Benchmark for Mo2NiB2 (Immm)

Resistivity at 300 K
- calculated, r2SCAN: 24 μΩ cm
- calculated, PBEsol: 23.04 μΩ cm
- measured: 41.5 μΩ cm

Band gap
- calculated, PBEsol: 0.00 eV
- calculated, HSE06: 0.00 eV
- calculated, LDA: 0.00 eV
- calculated, r2SCAN: 0.00 eV
- calculated, optPBE-vdW: 0.00 eV
- calculated, r2SCAN+SOC: 0.00 eV
- calculated, PBE: 0.00 eV
- measured: 0 eV (metallic, no gap)

Volume
- calculated, PBEsol: 10.09 Å³/atom
- calculated, LDA: 9.9 Å³/atom
- calculated, r2SCAN: 10.21 Å³/atom
- calculated, SevenNet-l3i5 (machine-learned potential): 10.42 Å³/atom
- calculated, r2SCAN+SOC: 10.21 Å³/atom
- calculated, PBE: 10.36 Å³/atom
- calculated, MACE-MPA-0 (machine-learned potential): 10.32 Å³/atom
- calculated, the RPA on the volume (on r2SCAN's orbitals): 10.29 Å³/atom
- measured: 10.23 Å³/atom (diffraction)

Density
- calculated, PBEsol: 8.96 g/cm³
- calculated, r2SCAN: 8.85 g/cm³
- calculated, LDA: 9.131 g/cm³
- calculated, PBE: 8.72 g/cm³
- measured: 8.4 g/cm³